Simulation summary

HSE run on TlF (space group Cmcm, no. 63) finished: calculated minimum vertical band gap = 2.855 eV
HSE run on ilmenite-type ZnSnO3, +2.25% shear, axes [11-20] and [0001] finished: calculated minimum vertical band gap = 3.361 eV, median photon energy hν for optical transitions = 10.54 eV; vs measured: unstrained ZnSnO3 (R-3): optical gap = 3.7 eV (at an unstated temperature, by optical absorption)
HSE run on ordered BaSn0.5Ge0.5O3 (space group P4/mmm, no. 123), in the Ba2SnPbO6 lattice (remark: doubtful) finished: calculated minimum vertical band gap = 0.619 eV
rev-vdW-DF2 run on Bi2OS2 (space group P4/nmm), -2.25% biaxial strain in the (001) plane, other dimensions held finished: calculated minimum vertical band gap = 0.886 eV; vs measured: Bi2OS2 (P4/nmm): optical gap = 0.99 eV (from a Tauc plot that assumes a direct transition, at an unstated temperature, by diffuse reflectance, on a powder)
PBE0 run on LiSbO2 (space group P2_1/m, no. 11) finished: calculated minimum vertical band gap = 5.031 eV
LAK run on monoclinic AlNbO4 (space group C2/m, no. 12), +4.5% shear, axes [100] and [010] finished: calculated minimum vertical band gap = 4.422 eV
GGA-PBEsol run on SrZrO3 (space group Cmcm, no. 63), +3.6% shear, axes [100] and [001] finished: calculated minimum vertical band gap = 3.522 eV
MGGAC run on SiAs (space group R3m, no. 160) finished: calculated minimum vertical band gap = 2.674 eV; vs measured: SiAs (C2/m): band gap = 1.45 eV (powder, diffuse reflectance)
SOGGA run on Pb2Cd3S3Se2 (space group R3m, no. 160) finished: calculated minimum vertical band gap = 0.847 eV
vdW-DF3-opt1 run on γ-GaSe, pressure: 3 GPa finished: calculated minimum vertical band gap = 0.706 eV; vs measured: GaSe (R3m) at ambient pressure: band gap = 2.1 eV (Photoluminescence)
r2SCAN+D3(BJ) run on C3I3N3 (space group R-3c, no. 167) finished: calculated minimum vertical band gap = 2.714 eV
rMGGAC run on As2S3 (space group Pnma) finished: calculated minimum vertical band gap = 1.763 eV; vs measured: As2S3 (phase not stated): smallest direct gap = 2.9 eV (single crystal, 10 K, strong direct-transition edge, optical absorption)
HSE run on Pb3CdSeTe3 (space group Cm, no. 8), pressure: 2 GPa finished: calculated minimum vertical band gap = 1.301 eV
r²SCAN run on K3SF (space group Pm-3m, no. 221) finished: calculated minimum vertical band gap = 3.102 eV
LDA run on BaNiF6 (space group R-3m) finished: calculated minimum vertical band gap = 1.202 eV
HSE06+D3(BJ) run on In5GaP6 (space group P3m1, no. 156) finished: calculated minimum vertical band gap = 1.275 eV
HSE run on TlAlPo2 (space group I4/mcm), +4.5% biaxial strain in the (001) plane finished: calculated minimum vertical band gap = 0.616 eV, median photon energy hν for optical transitions = 3.606 eV, E_strain = 16.20 meV atom⁻¹, avg. in-plane stress (+ = tension) = 1.578 GPa
TASK run on K4TlInCl6 (space group C2/m) finished: calculated minimum vertical band gap = 5.116 eV
PBE0 run on GeSc2S2Te2 (space group Imm2) finished: calculated minimum vertical band gap = 1.394 eV
HSE run on Ga2Al4N3P3 (space group Cm, no. 8), ε_biax = +2% in the (100) plane, all other strains zero finished: calculated minimum vertical band gap = 1.206 eV, E_strain = 11.14 meV atom⁻¹, avg. in-plane stress (+ = tension) = 5.750 GPa
GW (G0W0@PBEsol) run on ordered Y3Sc0.5In0.5N4 (space group P2/m, no. 10), under uniaxial strain of +1.6% in the [100] direction, other dimensions fixed finished: calculated minimum vertical band gap = 1.133 eV
TPSSh run on BaZn2As2 (space group P-3m1, no. 164) finished: calculated minimum vertical band gap = 0.907 eV, median photon energy hν for optical transitions = 3.936 eV
HSE run on GeZnSi2O6 (space group P3m1, no. 156) finished: calculated minimum vertical band gap = 2.335 eV
revPBE0 run on Pb3Mg3SSe5 (space group P3m1), +3% shear strain between [0001] and [1-100] finished: calculated minimum vertical band gap = 2.056 eV
ωB97X run on BaAg2SnSe3Te (space group P1, no. 1) finished: calculated minimum vertical band gap = 5.230 eV, median photon energy hν for optical transitions = 9.825 eV
HSE06+D3 run on CO2 (space group P4_2/mnm, no. 136), pressure: 0.5 GPa finished: calculated minimum vertical band gap = 8.829 eV
rev-vdW-DF2 run on PbZn3S2Se2 (space group Pmm2, no. 25) finished: calculated minimum vertical band gap = 1.334 eV
GGA-PBEsol run on Mg5ZnSe3Te3 (space group P3m1, no. 156) finished: calculated minimum vertical band gap = 1.613 eV
r2SCAN+rVV10+SOC run on SnAt2 (space group R-3m, no. 166) finished: calculated minimum vertical band gap = 0.692 eV
rVV10 run on C4H5N3O2 (space group P1, no. 1), pressure: 1 GPa finished: calculated minimum vertical band gap = 1.880 eV
M06-HF run on Cu2ZnSnS2Se2 (space group C2, no. 5) finished: calculated minimum vertical band gap = 6.385 eV
GGA-PBEsol run on ordered HfSn0.5Si0.5O4 (space group Imm2, no. 44) finished: calculated minimum vertical band gap = 2.484 eV